Calculated properties

HISS predicts that NbNi4 (I4/m) has a density of states within about 0.2 eV of the Fermi level of 0.535 states/eV per atom. r²SCAN+D3(BJ) predicts that ordered Al₀.₇₅In₀.₂₅OCl (Fmm2, orthorhombic) has a mean electron mass of 0.48 m_e. HSE06 gives HfV5 (P-3m1) (on the lattice of NbV5) a density of states within about 0.2 eV of the Fermi level of 1.101 states/eV per atom. PBEsol predicts that ordered Sc₀.₆Ga₀.₂In₀.₂N (Imm2, orthorhombic) has a calculated smallest direct gap of 1.056 eV. HSE06 gives ordered Mg₀.₅Zn₀.₅GeAs₂ (Pc, monoclinic) a lattice constant a of 6.669 Å, a lattice constant b of 6.977 Å, a lattice constant c of 10.55 Å, a density of 4.662 g/cm³, a mean distance to the nearest neighbour of 2.454 Å and a β of the conventional cell of 129.1 °. r2SCAN predicts that ScZrV₂Bi₂ (I4mm, tetragonal) (on the lattice of ScZrV2Sb2) has a mean distance to the nearest neighbour of 2.814 Å and a mean distance from the Bi site to its 9 nearest neighbours of 2.839 Å. PET-OMat-S+D3(BJ) (machine-learned potential) gives aluminum nitride (-3.6% biaxial strain in the (10-10) plane) a mean lattice thermal conductivity at 300 K of 363.9 W/(m K), a lattice thermal conductivity across the c axis at 300 K of 365.2 W/(m K), a lattice thermal conductivity along the c axis at 300 K of 361.4 W/(m K) and a mean lattice thermal conductivity at 300 K with a single isotope of each element of 364.5 W/(m K). In experiments on unstrained AlN (P63mc), the thermal conductivity is 260 W/(m K) (substrate ceramic) and the thermal conductivity is 285 W/(m K) (295 K). In experiments on unstrained AlN (wurtzite, P63mc), the thermal conductivity is 2.85 W/(cm K), or 285 W/(m K) (300 K, highest measured value). PBEsol gives Ga₄Al₂P₅Sb (P3m1, trigonal) an energy of formation of -0.33 eV/atom.